Computed values

DFT-PBEsol gives orthorhombic magnesium germanium nitride a lattice parameter a of 5.499 Å, a unit cell dimension b of 6.620 Å, a lattice constant c of 5.174 Å, a calculated density of 4.407 g/cc, a mean nearest-neighbor separation of 1.913 Å and a shortest interatomic distance of 1.853 Å. Measurements on it find a = 5.494, b = 6.611, c = 5.166 Å (wurtzite-derived orthorhombic, powder, on the paper's own axes) and a density of 4.41 g/cm³ (X-ray density, X-ray powder diffraction). DFT-PBE gives the (010) surface of WMo (space group Cmmm) (11.2 Å film) a mean nearest-neighbor separation of 2.684 Å, a slab thickness d between the centres of the outermost atoms of 8.803 Å and a shortest interatomic distance of 2.666 Å. DFT-PBE gives CdBeSeTe (space group P3m1, trigonal) a calculated band gap of 1.21 eV. PET-OMat-S+D3(BJ) (machine-learned potential) predicts that a neutral Se-on-W antisite (site 1 of 3) in W3MoS4Se4 (space group Pm) (24-atom cell, from the pure elements) has a defect formation enthalpy ΔHf of 5.05 eV. DFT-PBE predicts that a (11-20) slab of YLuAsBi (space group R3m, rhombohedral) (t_film = 8.4 Å) has a mean nearest-neighbor separation of 2.857 Å, a slab thickness d between the centres of the outermost atoms of 7.056 Å and a shortest interatomic distance of 2.765 Å. DFT-PBEsol predicts that HgPb2SnS4 (space group P2/m, monoclinic) has an enthalpy of formation of -0.40 eV atom⁻¹. optB88-vdW gives the point defect Y_Lu in fluorite-type lutetium dihydride (on 1 of 8 sublattice sites) a near-Fermi-level density of states (DOS, window half-width ≈ 0.4 eV) of 0.203 states/eV per atom. PBE+D3(BJ) gives the point defect v_Se[0] in Mo2S2SeTe (space group P3m1, trigonal) (supercell of 24 atoms) (remark: doubtful) a net spin magnetisation per cell of 0.123 μB and a maximum local spin moment of 0.038 μB. DFT-PBE gives a (11-20) slab of In2GaN3 (space group P3m1, trigonal) (t_film = 6.8 Å) (remark: doubtful: it includes the strain energy of another functional's geometry) a surface energy of 1.31 J/m^2. DFT-PBE predicts that BaSr2O3 (space group P-3m1, trigonal) (remark: doubtful: it includes the strain energy of another functional's geometry) has an enthalpy of formation of -2.60 eV atom⁻¹. DFT-PBEsol predicts that a (100) slab of β-silver(I) selenide (t_film = 4.5 Å) has an IP of 5.48 eV. HSE06@PBE gives a (100) slab of Ge4Si (space group C2/m, monoclinic) (H-passivated thin film, t = 11.4 Å) a calculated band gap of 1.63 eV. In the lab, bulk Ge0.8Si0.2 (diamond, random alloy, Fd-3m) shows a band gap of 0.85 eV (300 K).